DFT results

Calculations on AuPt3Sb8 (No. 148) with PET-MAD-S 1.6 (machine-learned potential) yield an atomic volume of 23.6 A^3/atom. With DFT (PBEsol), we obtain for Au2YZn5 (No. 71) ((001) plane strained biaxially by +1.5%) an atomic volume of 17.5 A^3/atom. Calculations on GeHfO8Zr2 (No. 139) with GW (G0W0@r²SCAN) yield a calculated bandgap of 0.96 eV. With r²SCAN+rVV10, we obtain for gamma-GeTe (at a pressure of 4 GPa) (remark: doubtful: the k-mesh, or the interpolation on it, may be too coarse) a spectral reflectance at 589 nm of 77.19 %, a n at 589 nm of 3.465 and an extinction coefficient κ (λ = 589 nm) of 6.389. As measured, GeTe (R3m) at ambient pressure has a refractive index of 6 (polycrystal, 298 K, zero-frequency limit, electronic part only). Calculations on In5BAs4Sb2 (P3m1) with DFT (r2SCAN) yield a formation energy from the elements of -0.05 eV per atom. With r²SCAN+rVV10, we obtain for O3PbSn (No. 12) ((001) plane strained biaxially by +1.5%) an atomic volume of 15.5 A^3/atom. Measurements on unstrained O3PbSn (Fd-3m) find a volume of 15.39 Å³/atom (diffraction). With DFT (PBEsol), we obtain for HgMg4S5 (No. 166) an atomic volume of 18.1 A^3/atom. Calculations on CuLaO3 (No. 221) with SevenNet-0 (machine-learned potential) yield a formation energy from the elements of -2.02 eV per atom. With hybrid DFT (HSE06), we obtain for α-MoNiO4 ((100)-plane biaxial strain: +2.4%, cell clamped out of plane) a largest atomic spin magnetic moment of 1.761 μ_B, a total energy per atom referenced to zero strain of 13.10 meV atom⁻¹ and a ⟨σ_∥⟩ (tension positive) of 6.675 GPa. Experimentally, unstrained MoNiO4 (C2/m) has an ordered moment of 1.45 μB (for Ni, 1.5 K, neutron powder diffraction). Calculations on Au8Ag3 (C2/m) (+1.5% biaxial strain in the (001) plane) with PET-MAD-S 1.6 (machine-learned potential) yield an atomic volume of 17.9 A^3/atom. Calculations on Bi2Sb2Se3Te3 (No. 6) with SG4 yield an average DOS within approximately ±0.2 eV of the Fermi level of 0.149 states/eV per atom. With r²SCAN+rVV10, we obtain for Ca2Cl2CoO2 (No. 139) an atomic volume of 15.8 A^3/atom. Calculations on Hf4S5Te3 (No. 156) with HSE06+D3(BJ) (remark: doubtful: it includes the strain energy of another functional's geometry) yield a formation energy from the elements of -1.49 eV per atom. Calculations on UBC (Cmcm) (+0.8% biaxial strain in the (001) plane) with DFT (r2SCAN) yield an average DOS within approximately ±0.2 eV of the Fermi level of 1.141 states/eV per atom, a total energy per atom referenced to zero strain of 2.297 meV atom⁻¹ and a ⟨σ_∥⟩ (tension positive) of 3.618 GPa. Calculations on Co3Hf2Re (No. 194) with hybrid DFT (HSE06) yield a calculated bandgap of 0.00 eV. Calculations on Mo3Ni2O8 (No. 186) ((0001) plane strained biaxially by -1%) with DFT (r2SCAN) (remark: doubtful: this method may have relaxed the cell to another structure than the given one) yield a lattice strain Δd/d_0 of the (0001) planes of 1.080 %.